Calculated properties

r2SCAN+rVV10 gives RbCl5 (I4/mmm) an atomic volume of 31.2 Å³/atom.
r2SCAN meta-GGA gives NiBi2 (C2/m) an atomic volume of 24.1 Å³/atom.
r2SCAN meta-GGA gives ZnGeF6 (R-3) an atomic volume of 11.8 Å³/atom.
r2SCAN meta-GGA predicts that MoReAl2Ge2 (P4mm) has an atomic volume of 14.6 Å³/atom.
r2SCAN meta-GGA predicts that Sr2Sn3Bi3 (R-3m) has an atomic volume of 30.6 Å³/atom.
r2SCAN meta-GGA gives BeThB2O6 (P2_1/c) (spin-unpolarized) an atomic volume of 9.6 Å³/atom.
r2SCAN meta-GGA gives Cs2Tl2V2O7 (P-3m1) an atomic volume of 20.4 Å³/atom.
r2SCAN+rVV10 gives YNiSb2 (P4/nmm) an atomic volume of 21.9 Å³/atom.
r2SCAN meta-GGA gives TiTa2 (I4/mmm) an atomic volume of 17.7 Å³/atom.
r2SCAN meta-GGA gives Na2PtH4 (I4/mmm) an atomic volume of 12.8 Å³/atom. As measured, it has a volume of 13.49 Å³/atom (diffraction).
r2SCAN+rVV10 gives Tl3PS4 (I-43m) an atomic volume of 26.8 Å³/atom. As measured, Tl3PS4 (Pnma) has a volume of 26.53 Å³/atom (diffraction).
r2SCAN+rVV10 gives Cs3RhClF5 (C2/m) an atomic volume of 22.5 Å³/atom.
r2SCAN meta-GGA gives Tl3VO4 (Imm2) an atomic volume of 19.7 Å³/atom.
r2SCAN meta-GGA predicts that Yb7LuPd8 (Pm-3m) has an atomic volume of 20.6 Å³/atom.
r2SCAN meta-GGA predicts that LuHg2 (P6/mmm) has an atomic volume of 22.8 Å³/atom.
r2SCAN meta-GGA predicts that BaIn4Pb4 (I4/mmm) has an atomic volume of 31.4 Å³/atom.
r2SCAN+rVV10 gives Si(OH)F3 (Pc) an atomic volume of 9.2 Å³/atom.
r2SCAN+rVV10 predicts that LiGaCl4 (I-4) has an atomic volume of 24.9 Å³/atom.
r2SCAN meta-GGA gives CsNbO3 (P2_1/c) an atomic volume of 19.0 Å³/atom. When CsNbO3 (P21/c) is measured, the volume is 18.67 Å³/atom (diffraction).
r2SCAN meta-GGA predicts that LaBiSb2O8 (C2) has an atomic volume of 13.2 Å³/atom.
r2SCAN meta-GGA gives Os2O3Cl2 (Pmmm) an atomic volume of 21.0 Å³/atom.
r2SCAN+rVV10 predicts that PdCdSb (F-43m) has an atomic volume of 21.6 Å³/atom.
r2SCAN+rVV10 gives Gd2SnO2Cl4 (P-3m1) an atomic volume of 22.7 Å³/atom.
r2SCAN meta-GGA predicts that KAl(CN2)2 (I4_1/acd) has an atomic volume of 14.5 Å³/atom.
r2SCAN meta-GGA predicts that Li2BaW2O8 (P-3) has an atomic volume of 17.4 Å³/atom.
DFT (PBEsol) gives ScCoCuAl5 (I4mm) an atomic volume of 14.6 Å³/atom.
r2SCAN+rVV10 gives YZn12 (I4/mmm) an atomic volume of 14.9 Å³/atom. Experiment gives it a volume of 15.73 Å³/atom (diffraction).
DFT (PBEsol) predicts that AuGaAl (F-43m) has an atomic volume of 18.2 Å³/atom.
r2SCAN meta-GGA gives TiSb2 (I4/mcm) an atomic volume of 21.8 Å³/atom. Experimentally, it has a volume of 21.42 Å³/atom (293 K, diffraction).
r2SCAN meta-GGA gives Li2PdAu (P4/mmm) an atomic volume of 14.1 Å³/atom.
r2SCAN+rVV10 gives TlSnBrF2 (Ima2) an atomic volume of 24.5 Å³/atom.
r2SCAN meta-GGA predicts that Li2LaSe2I (P-3m1) has an atomic volume of 26.6 Å³/atom.